GFN1-xTB (tight binding) predicts that CSi3 [P3m1] (+3.6% [0001]/[1-100] shear strain) has a computed energy band gap of 0.00 eV. PBE gives Cd3In2SiO8 [Cm] (-1% biaxial strain in the (100) plane) a d_max from In to its first coordination shell of 2.421 angstrom and an out-of-plane strain normal to (100) of 0.885 %. Stillinger-Weber (force field) gives ordered ZnS0.25Se0.75 [R3m] a lowest ω_opt(Γ) (< 0 if imaginary) of 57.14 cm⁻¹. r2SCAN predicts that ordered InSb0.75P0.25 [P-43m] (+1.5% axial strain in the [110] direction) has a lowest ω_opt(Γ) (< 0 if imaginary) of 45.07 cm⁻¹. PET-MAD-S 1.6 (machine-learned potential) predicts that ordered Sn0.125Ge0.875 [Pmm2] has a cell volume per atom of 24.5 Å³/atom. PET-OMat-S (machine-learned potential) predicts that Al3GaP4 [P-43m] has a cell volume per atom of 20.9 Å³/atom. PBE gives NiPdTe4 [P2/m] (+0.75% [010]/[100] shear strain) an average DOS within approximately ±0.2 eV of the Fermi level of 0.487 states/eV per atom. PBE+D3(BJ) predicts that SnPtS4 [P2/m] (+1% biaxial strain in the (001) plane) has a cell volume per atom of 20.4 Å³/atom. GFN1-xTB (tight binding) predicts that a sheet of WMoSe4 (-0.8% biaxial strain in its plane) has a computed smallest valence-to-conduction band gap at the same k-point of 1.746 eV. PBE predicts that In2Al3As5 [C2] (-2% biaxial strain in the (001) plane) has a length of lattice vector a of 12.91 angstrom, a lattice parameter b of 5.787 angstrom, a lattice constant c of 9.249 angstrom, a mass per unit volume of 4.543 g/cm3, an average nearest-neighbour interatomic distance of 2.495 angstrom and a smallest first-neighbour distance of aluminum of 2.454 angstrom. LDA gives a 2D form of ordered Hf0.5Zr0.5S2 (strained -1% along both in-plane axes) a direction-averaged hole mass m_h (harmonic mean) of 0.224 mₑ. MACE-MPA-0 (machine-learned potential) gives As2GaIn3P2 [Cm] (uniaxial ε_[010] = +1%, ε_⊥ = 0) an elastic strain energy of 0.854 meV/atom and a longitudinal stress in uniaxial tension (+) or compression (−) of 1.020 GPa. MACE-MPA-0 (machine-learned potential) predicts that MoSi4Zr3 [Pm] has a polycrystalline shear modulus in the Voigt-Reuss-Hill approximation of 94.62 GPa and a Young's modulus (Voigt–Reuss–Hill average) of 235.6 GPa. PBE gives CuMnO2 [C2/m] (+1.5% uniaxial strain along [010]) a maximum local spin moment of 3.661 μ_B. When unstrained CuMnO2 (C2/m) is measured, the ordered moment is 3.03 μB (for Mn, 4 K, neutron powder diffraction). MACE-MPA-0 (machine-learned potential) predicts that YGaAlN3 [Cm] (+3% uniaxial strain along [100]) has a cell volume per atom of 13.2 Å³/atom. PBEsol predicts that AlGa2N3 [P3m1] (-0.75% equibiaxial strain in (0001)) has a direction-averaged hole mass m_h (harmonic mean) of 0.604 mₑ, an elastic strain energy of 1.799 meV/atom and an average in-plane stress (tensile positive) of -3.381 GPa. PW91 gives magnesium gallium oxide (MgGa2O4) [R3m] (remark: doubtful: it includes the strain energy of another functional's geometry) a relative total energy (Imma phase taken as zero) of 21.38 meV/atom. PET-OMAD-S (machine-learned potential) gives Mn3Ir [P63/mmc] (+2.4% biaxial strain in the (10-10) plane, other dimensions held) an elastic strain energy of 26.49 meV/atom and an average in-plane stress (tensile positive) of 14.86 GPa. PET-MAD-S 1.6 (machine-learned potential) gives AgBiCs2Sb2 [P-4m2] a cell volume per atom of 39.9 Å³/atom. HSE06 gives a 2D form of plumbous chloride (PbCl2) (uniaxial strain of +1% parallel to the shortest primitive vector, no Poisson relaxation) an electron affinity χ of 3.89 eV. rVV10 gives CrMo3O12 [Pm] (on the lattice of WMo3O12) (remark: doubtful) a computed energy band gap of 0.85 eV. PBE+D3(BJ) predicts that AsGaInSb [R3m] has an average DOS within approximately ±0.2 eV of the Fermi level of 0.116 states/eV per atom. PBEsol predicts that CuSn4 [Ccce] (-2% axial strain in the [010] direction) has a d_max from Sn to its first coordination shell of 3.313 angstrom. PBEsol predicts that Br3HgSr [R3c] (remark: without LO-TO splitting) has a highest optical phonon frequency at Γ of 130 cm⁻¹. PBE gives B3FeTa2W [Cmcm] a length of lattice vector a of 3.229 angstrom, a lattice parameter b of 8.591 angstrom and a lattice constant c of 11.02 angstrom. PBEsol+D3(BJ) gives potassium hexabromoselenate(IV) (K2SeBr6) [Fm-3m] (+2% axial strain in the [110] direction) a computed smallest valence-to-conduction band gap at the same k-point of 1.635 eV. PBE predicts that AlPrSn [I4_1md] (+1.5% equibiaxial strain in (001)) has an out-of-plane strain normal to (001) of -1.000 %. r2SCAN gives zinc tin trioxide (ZnSnO3) [R32] (at 2.5 GPa) a cell volume per atom of 11.2 Å³/atom. PBEsol gives Cd3Zn3S5Se [P3m1] (+3% uniaxial strain along [11-20]) a ⟨ε_⊥⟩ of -1.007 %. r²SCAN+rVV10 gives rubidium auride (RbAu) [Pm-3m] a polycrystalline shear modulus in the Voigt-Reuss-Hill approximation of 10.14 GPa, a Young's modulus (Voigt–Reuss–Hill average) of 25.76 GPa, a C11 of 27.52 GPa, a C12 of 14.33 GPa and a C44 of 13.52 GPa. PBEsol gives AlB3In2N6 [P31m] a cell volume per atom of 9.6 Å³/atom. PBE predicts that CdO8W2Zn [P2] (+0.8% axial strain in the [100] direction) has an elastic strain energy of 0.249 meV/atom and a longitudinal stress in uniaxial tension (+) or compression (−) of 0.972 GPa.